TaNb3P8 (space group P1, #1) | MACE-MPA-0 (machine-learned potential) | volume 15.9 Å³/atom
Ni2CuIn2 (space group P-3m1, #164) | SevenNet-0 (machine-learned potential) | volume 16.1 Å³/atom
Cs3CrF6 (space group Fm-3m, #225) | PBEsol | volume 20.4 Å³/atom
TiTaMoAl (space group P4mm, #99) | r2SCAN | volume 16.4 Å³/atom
CsKPt2O4 (space group Amm2, #38) | MACE-MPA-0 (machine-learned potential) (remark: doubtful: it relaxed to a cell whose proportions differ from the given one's by over 8%) | volume 22.3 Å³/atom
SrLaAuGe (space group F-43m, #216) | PBEsol | volume 26.2 Å³/atom
MgTaIr2 (space group P4/mmm, #123) | PET-OMAD-S (machine-learned potential) | volume 15.4 Å³/atom
triclinic iridium ditelluride | r2SCAN | volume 25.1 Å³/atom; vs measured: IrTe2 (C2): volume = 23.77 Å³/atom (100 K, diffraction)
PdWP2 (space group P63/mmc) | PET-OMat-S (machine-learned potential) | volume 15.4 Å³/atom
HfGeO4 (space group I41/amd) | r2SCAN | volume 11.6 Å³/atom; vs measured: HfGeO4 (I41/a): volume = 10.34 Å³/atom (diffraction)
MgZnVO4 (space group Imma) | PBEsol | volume 10.4 Å³/atom
Cs2HfBrCl4I (space group I4mm, #107) | HSE06 | volume 37.1 Å³/atom
Y2Sc2In2O (space group I4/mmm) | PBEsol (remark: doubtful: it relaxed to a cell whose proportions differ from the given one's by over 8%) | volume 21.7 Å³/atom
Y3RhAl3Sn2 (space group P-62m, #189) | r2SCAN | volume 21.8 Å³/atom
Sr2Pt3Zn6 (space group P-62m, #189) | PET-OMat-S (machine-learned potential) | volume 20.4 Å³/atom
Zr7TaC4 (space group P3m1, #156) | PET-MAD-S 1.6 (machine-learned potential) | volume 17.1 Å³/atom